Computed values

compound & symmetry & case & theory & remark & result & measured \\
\hline
AlBe$_2$CuTe$_4$ (100) surface & I$\bar{4}$ & - & r2SCAN+rVV10 & - & semilocal ionisation energy 5.05 eV; semilocal electron affinity 3.24 eV & - \\
vacancy-ordered double perovskite potassium hexabromostannate & Fm$\bar{3}$m & - & r2SCAN+rVV10 & - & net magnetic moment 0.0 μB per atom & - \\
P$_2$PbS$_6$Sn & P2$_1$ & - & HSE06+D3 & - & formation energy -0.5 eV per atom & - \\
Cu$_4$Ge$_4$Nd$_3$ & Immm & - & DFT-r2SCAN & 4f moments left out & net magnetic moment 0.0 μB per atom & - \\
GaLaRu & Pnma & - & DFT-r2SCAN & - & density 8.35 g/cm³; energy above competing phases 99 meV/atom; cohesive energy 4.86 eV/atom; states at Fermi level 0.57 per eV per atom & - \\
Cs$_2$O$_3$Pb$_2$ & I2$_1$3 & - & DFT-r2SCAN & - & volume 27 Å³ per atom & - \\
Si(111) terminated with 2/3 H and 1/3 SH under −2% strain & - & - & VASP (PBE) & - & grafting energy -0.125 eV per site; ionisation potential 4.66 eV; electron affinity 4.30 eV & - \\
Rh on 3-plane AlP on Ge(110) & - & - & DFT-PBEsol & - & log10 of the density of mid-gap states 13.41 per eV and cm²; work of separation 2.05 J/m² & - \\
uranyl molybdate & P2$_1$/m & - & r2SCAN+rVV10 & - & volume 13 Å³ per atom & UMoO6 (P21/c): volume = 16.21 Å³/atom (diffraction) \\
CaGa & Cmcm & - & r2SCAN+rVV10 & - & formation energy -0.5 eV per atom & - \\
GeIr$_3$La$_2$ (0001) surface & R$\bar{3}$m & alt. termination & DFT-r2SCAN & - & surface energy 1.2 J/m² & - \\
CN$_4$Si$_2$ & Aea2 & - & DFT-r2SCAN & - & density 2.24 g/cm³; energy above competing phases 84 meV/atom & - \\